First-principles data

crystal & space group & case & theory & result & experiment \\
\hline
In2Ga3PAs4 & R3m & - & DFT-PBEsol & formation energy from the elements -0.25 eV/atom & - \\
K2 Nb1 O6 Ta1 & R$\bar{3}$m & - & DFT-PBE & calculated smallest direct gap 1.781 eV & - \\
Ag1 Cu1 Ga2 Se4 & I$\bar{4}$ & uniaxial strain ∥ [110]: -2.25%, transverse dimensions constant & DFT-PBEsol & E$_{strain}$ 4.003 meV per atom; uniaxial normal stress (compression negative) -2.471 GPa & - \\
Sc4AlGaN6 & C2/m & - & DFT-PBEsol & a 5.407 Å; b-axis lattice constant 9.171 Å; c-axis length 5.406 Å; ρ$_{calc}$ 4.770 g/cm^3; mean nearest-neighbour (NN) spacing 2.135 Å; angle between the a and c axes of the conventional cell 110.5 deg & - \\
Al2 N7 Sc5 & C2/m & (001) biaxial strain, ε = -0.5% & PET-OMat-S (machine-learned potential) & average volume per atom 10.7 Å³/atom & - \\
L10 NiPt & - & in the ferromagnetic phase & DFT-PBEsol & density of states N(E) averaged over approximately E$_F$ ± 0.4 eV 1.448 states/eV per atom; degree of spin polarisation around E$_F$ -36.55 %; largest on-site spin moment 0.691 μB & Ni0.5Pt0.5 (alloy, Fm-3m): ordered moment 0.28 μB (for Ni, magnetic diffuse neutron scattering) \\
TaNb3P4 & C2 & +2% uniaxial strain along [100], other dimensions held & DFT (LDA) & E$_{strain}$ 8.831 meV per atom; uniaxial normal stress (compression negative) 8.911 GPa & - \\
Cs3 Cu1 O1 & P6$_3$/mmc & - & mBJ & calculated energy band gap 1.93 eV & - \\
C2 N2 Nb3 Ta1 & R$\bar{3}$m & (0001) biaxial strain, ε = -0.8% & DFT-PBE & a 3.124 Å; c-axis length 31.03 Å; ρ$_{calc}$ 9.721 g/cm^3; mean nearest-neighbour (NN) spacing 2.211 Å; min. N–1NN distance 2.203 Å; longest N–X distance (X = first-shell neighbor) 2.237 Å & - \\
Cd1 O3 Si1 & Imm2 & same cell size and shape as ZnSiO$_3$ & DFT-PBEsol & m$_e$* 0.36 m_e & - \\
ordered Sn$_{0.4}$Si$_{0.6}$ & Imm2 & same cell size and shape as Ge$_2$Si$_3$ & DFT-r2SCAN & density of states N(E) averaged over approximately E$_F$ ± 0.2 eV 0.075 states/eV per atom & - \\
Zr3Hf2O10 & C2/m & - & DFT-PBEsol & formation energy from the elements -3.56 eV/atom & - \\
Al4 N1 P1 Sb2 & R3m & pressure: 1 GPa & DFT-r2SCAN & a 3.917 Å; c-axis length 39.16 Å; ρ$_{calc}$ 3.795 g/cm^3; mean nearest-neighbour (NN) spacing 2.293 Å; min. P–1NN distance 2.339 Å; longest P–X distance (X = first-shell neighbor) 2.405 Å & - \\
Co2 Ge3 Pt2 Si1 & Pm & - & DFT-r2SCAN & density of states N(E) averaged over approximately E$_F$ ± 0.2 eV 0.177 states/eV per atom & - \\
Co9 Nb1 Ta2 & R3m & - & MACE-MPA-0 (machine-learned potential) & formation energy from the elements -0.20 eV/atom & - \\
Ge1 O8 Pb2 Si1 & Pmmm & - & SevenNet-l3i5 (machine-learned potential) & compression modulus 151 GPa & - \\